Computed values

| Formula | Space group | Functional | V/N [A^3/atom] | expt. |
|---|---|---|---|---|
| Co-Al compound Co2Al5 | P63/mmc | AM05 | 13.4 | volume = 13.67 Å³/atom (diffraction) |
| chalcopyrite AgAlS2 | I-42d | r²SCAN+D4 | 21.0 | volume = 20.80 Å³/atom (diffraction) |
| Li2TiGeO5 | P4/nmm | RPBE | 11.6 | - |
| vacancy-ordered double perovskite Rb2TeBr6 | Fm-3m | r²SCAN+D3 | 34.4 | - |
| rock-salt ZrC | - | HSEsol | 12.7 | volume = 12.98 Å³/atom (298 K, diffraction) |
| defect chalcopyrite ZnIn2Te4 | - | rev-vdW-DF2 | 33.8 | - |
| Bi2Ge3O9 | P63/m | PBE0 | 15.4 | volume = 14.86 Å³/atom (diffraction) |
| LiClO4 | Pnma | vdW-DF2 | 12.4 | volume = 12.05 Å³/atom (diffraction) |
| Y-124 (Ba2YCu4O8) | - | r²SCAN, at 300 K with vibrations | 13.6 | volume = 13.47 Å³/atom (diffraction) |
| SbAs | R3m | vdW-DF2 | 32.9 | SbAs (R-3m): volume = 25.35 Å³/atom (diffraction) |
| Ba6SbB3S12 | P21/c | optB86b-vdW | 25.1 | volume = 25.59 Å³/atom (293 K, diffraction) |
| monoclinic GeP | - | r²SCAN+D3 | 21.2 | volume = 20.75 Å³/atom (90 K, diffraction) |